DFT results

LDA gives O6 Sb1 Sr2 Ta1 (I4/m, no. 87) a calculated band gap of 1.75 eV. PBEsol predicts that Ga2S2Te (I41md) (+3.6% biaxial strain in the (001) plane) has a calculated band gap of 2.02 eV. PBEsol predicts that Hf1 N3 Zr2 (I4/mmm, no. 139) (-0.8% [001] uniaxial strain) has a calculated band gap of 0.00 eV. HSE06@PBE predicts that S5 Sb1 Ta1 (Pm, no. 6) has a calculated band gap of 1.31 eV. r2SCAN gives Cu2 Sb3 Sn1 (Amm2, no. 38) (external pressure of 1.5 GPa) a calculated band gap of 0.00 eV. r²SCAN0 predicts that B1 N4 Sc1 Y2 (P2/m, no. 10) (remark: doubtful: the step to a band edge, which was taken from another method's bands, may not hold here) has a calculated band gap of 2.18 eV. WC gives Mo2 W3 (Fmmm, no. 69) a calculated band gap of 0.00 eV. Experiment gives TlBr (Pm-3m) a band gap of 2.68 eV. B3LYP gives B2 TlBr a calculated band gap of 2.79 eV.